Computed values

With PET-MAD-S 1.6 (machine-learned potential), we obtain for ScGaN2 (R-3m) a formation energy of -1.2 eV/atom. Calculations on FeCoPd6 (P4/mmm) (at 2.5 GPa) with r²SCAN yield a density of states within about 0.2 eV of the Fermi level of 0.718 states/eV per atom, a spin polarisation near the Fermi level of -51.48 % and a largest spin moment on one atom of 3.475 μB. Calculations on In3ScO6 (R-3) with r²SCAN yield a mean electron effective mass of 0.27 m_e. Calculations on Ta3VCo2 (Fmm2) (+1% uniaxial strain along [001]) with HSE yield a calculated band gap of 0.0 eV. Experiment gives C8H7BrO2 (P-1) a volume of 10.70 Å³/atom (173 K, diffraction). With rVV10, we obtain for C8H7BrO2 (P-1) (remark: doubtful: the cell isn't fully relaxed) a volume of 10 Å³/atom. Calculations on U3O8 (P-31m) with BEEF-vdW yield a net magnetic moment of 0.2 μB/atom. With PET-MAD-S 1.6 (machine-learned potential), we obtain for Sr2Cu3O5 (Immm) (-1.5% biaxial strain in the (001) plane) a volume of 12 Å³/atom. Calculations on ZnHfO3 (R-3) with r²SCAN yield a volume of 11 Å³/atom.